Computed values

At the HSE06 level, tetragonal AgNdCl4 (space group #125) (remark: 4f levels left out) shows a theoretical band gap of 4.78 eV.

According to DD-r²SCANH with spin-orbit coupling, triclinic Al4GaNa8HSi6BO26F (space group #1) has a theoretical band gap of 7.92 eV.

At the DD-r²SCANH with spin-orbit coupling level, tetragonal Bi2Sr4Se (space group #122) shows a theoretical band gap of 1.13 eV.

According to r²SCAN+rVV10, tetragonal Li7O2Cl3 (space group #139) has a theoretical band gap of 5.81 eV.

At the HSE06 level, monoclinic Sc3Li2RbO6 (space group #10) shows a theoretical band gap of 5.12 eV.

When SnS (orthorhombic, Pnma) is measured, the band gap is 1.09 eV (300 K). According to r²SCAN+rVV10, NaCl-type SnS has a theoretical band gap of 0.00 eV.

At the r2SCAN level, orthorhombic Cu2HfSi2 (space group #63) shows a theoretical band gap of 0.00 eV.

According to DD-RSH-CAM with spin-orbit coupling, K4CdAs2 (space group R-3m) has a theoretical band gap of 1.87 eV.

At the HSEsol level, InGa2N3 (space group Cmc21) shows a theoretical band gap of 2.27 eV.

At the HSE06 level, Ag2CdSiSe2S2 (space group C2) shows a theoretical band gap of 1.72 eV.

At the HSE06 level, rhombohedral As4S3 (space group #160) shows a theoretical band gap of 2.62 eV.

According to HSE06, tetragonal Ba2SrO6 (space group #139) has a theoretical band gap of 3.98 eV.

At the HSE06 level, LiMgScNb6O11 (space group P3m1) shows a theoretical band gap of 1.13 eV.

According to PBE0, rhombohedral CaSiF6 (space group #148) has a theoretical band gap of 10.51 eV.

According to G0W0 with spin-orbit coupling, tetragonal Zn2AsBr (space group #122) has a theoretical band gap of 2.43 eV.

According to r2SCAN, monoclinic Na2Si3O7 (space group #15) has a theoretical band gap of 5.74 eV.

At the HSE06 level, hexagonal ordered GaTe0.25S0.75 (space group #194) shows a theoretical band gap of 2.56 eV.

At the r2SCAN level, orthorhombic AgNiLu (space group #63) shows a theoretical band gap of 0.00 eV.

According to DD-RSH-CAM with spin-orbit coupling, rhombohedral CaBaNI (space group #160) has a theoretical band gap of 3.18 eV.

At the HSE06 level, In18WN20 (space group P21/m) shows a theoretical band gap of 0.99 eV.

At the r²SCANh level, cubic CdO2 (space group Pa-3) shows a theoretical band gap of 2.84 eV.

According to HSE06, Tl3In(PO4)4 (space group P2/m) has a theoretical band gap of 2.88 eV.

At the DD-RSH-CAM level, Si2P2H7 (space group P-1) shows a theoretical band gap of 4.85 eV.

According to HSE06, orthorhombic VRb3O4 (space group #62) has a theoretical band gap of 5.51 eV.

According to HSE06, monoclinic Y2LiSbO6 (space group #14) has a theoretical band gap of 6.15 eV.

As measured, MgSe (zinc blende, F-43m) has a band gap of 4.05 eV (300 K). At the HSE06 level, wurtzite MgSe shows a theoretical band gap of 3.64 eV.

According to HSE06, cubic Hg3As2Se6 (space group #217) has a theoretical band gap of 2.17 eV.

According to r²SCANh, monoclinic Nb2Mg2O7 (space group #12) has a theoretical band gap of 4.82 eV.

According to HSE06, Cs3VSe4 (space group Pnma) has a theoretical band gap of 2.40 eV.

At the HSE06 level, orthorhombic ZnMg2O3 (space group #63) shows a theoretical band gap of 4.20 eV.

In experiments on OsAs2 (Pnnm), the band gap is 0.9 eV (powder, 300 K, optical reflectance). At the an optimally tuned hybrid with spin-orbit coupling level, omeiite (OsAs2) shows a theoretical band gap of 0.91 eV.

Experiment gives InCuS2 (chalcopyrite) a band gap of 1.5 eV (direct, rounded value). At the PBE0 level, triclinic InCuS2 (space group #1) shows a theoretical band gap of 1.64 eV.